Computed values

TaHfN$_2$ [P$\bar{6}$m2], +0.5% uniaxial strain along [0001]
functional: PET-OMAD-S (machine-learned potential)
remark: without LO-TO splitting
highest Γ-point phonon frequency: 643 cm^-1

anhydrite (CaSO4) [Cmcm]
functional: mBJ
electron effective mass: 2.60 m₀

Ga$_5$AsSb$_4$ [I$\bar{4}$m2], +2% biaxial strain in the (110) plane
functional: GGA-PBE
volume per atom: 29 A^3/atom

Pb2SSe [R-3m], -1.5% uniaxial strain along [1-100], other dimensions held
functional: GGA-PBE
lowest ω$_{opt}$(Γ) (< 0 if imaginary): 40.45 cm^-1

BiInCu$_6$ [Pmm2], +1.5% biaxial strain in the (001) plane
functional: PET-MAD-S 1.6 (machine-learned potential)
E$_{strain}$: 2.148 meV per atom
mean in-plane stress σ$_∥$ (positive = tensile): 1.541 GPa

platinum (Pt)
functional: GGA-PBEsol
volume per atom: 15 A^3/atom
measured: volume 15.08 Å³/atom (diffraction)

gallium monoarsenide (GaAs), +3% biaxial strain in the (001) plane
functional: MACE-MPA-0 (machine-learned potential)
lowest ω$_{opt}$(Γ) (< 0 if imaginary): 234.5 cm^-1

Si$_4$N$_4$SO [Cm]
functional: SevenNet-0+D3(BJ) (machine-learned potential)
lowest ω$_{opt}$(Γ) (< 0 if imaginary): 117.4 cm^-1

YSiGeNbO$_8$ [I$\bar{4}$m2]
functional: GGA-PBEsol
hole conductivity effective mass (directional harmonic mean): 2.896 m₀

Ag$_4$TeO$_5$ [P$\bar{1}$]
functional: GGA-PBEsol
volume per atom: 14 A^3/atom

SnWO5 [Pmn21], -2% biaxial strain in the (001) plane
functional: SevenNet-0 (machine-learned potential)
remark: doubtful
volume per atom: 14 A^3/atom

In$_4$TeSe$_2$S [P3m1]
functional: PBE+D3(BJ)
elastic stiffness constant C$_{33}$: 36.62 GPa
elastic stiffness constant C$_{44}$: 9.06 GPa
Poisson's ratio (Hill): 0.274

Sr2ZrTiO6 [Amm2], started as Amm2
functional: GGA-PBE
Debye temperature from elastic constants: 447.9 K

V$_3$ZrO$_8$ [C2/m]
functional: GGA-PBEsol
magnetic moment: 0.2 μB/atom

CrCaF$_4$ [I4/mcm], spins alternating (101) planes
functional: GGA-PBEsol
theoretical density: 3.623 g/cc
average nearest-neighbor distance ⟨d$_{NN}$⟩: 2.020 angstrom

PbSrZr2O6 [R3m]
functional: SevenNet-0 (machine-learned potential)
remark: without LO-TO splitting
highest Γ-point phonon frequency: 788 cm^-1

elpasolite Cs2LiYCl6 [Fm-3m], -2.4% uniaxial strain along [001]
functional: HSE06@PBE
calculated lowest direct band-gap energy E$_{dir}$: 6.522 eV
measured: unstrained Cs2LiYCl6 (Fm-3m): band gap 7.5 eV (estimate from optical spectroscopy)

AlInPSb [Pmm2]
functional: PBEsol+D3
calculated lowest direct band-gap energy E$_{dir}$: 0.189 eV

ScPS4 [I-4]
functional: PET-OMAD-S+D3(BJ) (machine-learned potential)
formation energy per atom: -0.9 eV/atom

W$_3$MoS$_2$Se$_6$, 2D form, -1% biaxial strain in its plane
functional: GGA-PBEsol
hole conductivity effective mass (directional harmonic mean): 0.508 m₀
E$_{strain}$: 3.191 meV per atom
mean normal membrane stress (tension positive): -1.637 N/m

NbMo2CrN4 [P2/m]
functional: AM05
magnetic moment: 0.0 μB/atom

SnHfSi$_2$O$_8$ [I$\bar{4}$m2], -1.5% biaxial strain in the (001) plane
functional: GGA-PBEsol
mean in-plane stress σ$_∥$ (positive = tensile): -5.980 GPa

alpha-titanium nitride bromide [Pmmn], -0.75% biaxial strain in the (001) plane
functional: PET-OMAD-S+D3(BJ) (machine-learned potential)
lowest ω$_{opt}$(Γ) (< 0 if imaginary): 68.53 cm^-1

InAl$_2$Sc$_3$N$_6$ [C2/m], +3% biaxial strain in the (001) plane, other dimensions held
functional: SevenNet-0 (machine-learned potential)
E$_{strain}$: 28.02 meV per atom
mean in-plane stress σ$_∥$ (positive = tensile): 12.67 GPa